1. tetragonal CaBaZr₂O₆ (P4mm): LDA formation enthalpy -3.72 eV atom⁻¹
2. orthorhombic IrPdSi₂ (Pmc2₁): PBEsol (remark: doubtful: it includes the strain energy of another functional's geometry) formation enthalpy -0.70 eV atom⁻¹
3. monoclinic CdZn₃O₄ (Cm): MACE-MPA-0 (machine-learned potential) formation enthalpy -1.44 eV atom⁻¹
4. ScCu2GaO4 (P-3m1): LDA formation enthalpy -2.10 eV atom⁻¹
5. monoclinic Zr₂TiMoSi₈ (P2): PBE formation enthalpy -0.51 eV atom⁻¹
6. Ca2HfSnO6 (I4/m): MACE-MPA-0 (machine-learned potential) formation enthalpy -2.93 eV atom⁻¹
7. hexagonal TiWCS (P6̄m2): PBEsol formation enthalpy -0.76 eV atom⁻¹
8. NbPtSe4 (P2/m): PBE (remark: doubtful: it includes the strain energy of another functional's geometry) formation enthalpy -0.44 eV atom⁻¹
9. NbVN2 (P-62m): r2SCAN (remark: doubtful: it includes the strain energy of another functional's geometry) formation enthalpy -1.33 eV atom⁻¹
10. hexagonal HgZnSe₂ (P6₃mc): PET-OMat-S (machine-learned potential) formation enthalpy -0.42 eV atom⁻¹
11. Cu3Au-type Pt₃Sn: LAK formation enthalpy -0.35 eV atom⁻¹; vs experiment: formation enthalpy -200.8 kJ/mol (298 K, direct calorimetry)
12. orthorhombic RuNiAl₂ (Pmn2₁): r2SCAN+rVV10 (remark: doubtful: it includes the strain energy of another functional's geometry) formation enthalpy -0.29 eV atom⁻¹
13. Bi2Sb4SeTe8 (Cm): r2SCAN+D3(BJ) formation enthalpy -0.19 eV atom⁻¹
14. tetragonal PtPdSi (I4̄m2): WC (remark: doubtful: it includes the strain energy of another functional's geometry) formation enthalpy -0.71 eV atom⁻¹
15. orthorhombic SnGeSe₂ (Cmc2₁): vdW-DF-cx formation enthalpy -0.40 eV atom⁻¹
16. SbGaSe2Te (R3m): PET-MAD-S 1.6+D3(BJ) (machine-learned potential) formation enthalpy -0.30 eV atom⁻¹
17. cubic Mg₃ZnO₄ (Pm3̄m): PBE+D3(BJ) formation enthalpy -2.46 eV atom⁻¹
18. orthorhombic HfTaV₂Si₄ (Pmmm): TPSS (remark: doubtful: it includes the strain energy of another functional's geometry) formation enthalpy -0.33 eV atom⁻¹
19. A15 trivanadium silicide (Pm3̄n): r2SCAN formation enthalpy -0.50 eV atom⁻¹; vs experiment: formation enthalpy -36.9 kcal/mol, or -0.4 eV/atom (298 K)
20. hexagonal SnMoS₄ (P6̄m2): LDA formation enthalpy -0.59 eV atom⁻¹
21. ilmenite-type LiNbO3 (R-3): SevenNet-0+D3(BJ) (machine-learned potential) formation enthalpy -2.51 eV atom⁻¹; vs experiment: LiNbO3 (R3c): formation enthalpy -1338 kJ/mol
22. SrFeNbO5 (C2/c): PBE+U formation enthalpy -2.77 eV atom⁻¹
23. orthorhombic AuIn₄ (Ccce): r2SCAN formation enthalpy -0.16 eV atom⁻¹
24. t-hafnium oxide: r2SCAN (remark: doubtful: it includes the strain energy of another functional's geometry) formation enthalpy -3.75 eV atom⁻¹; vs experiment: HfO2 (phase not stated): formation enthalpy -1113 kJ/mol (298 K)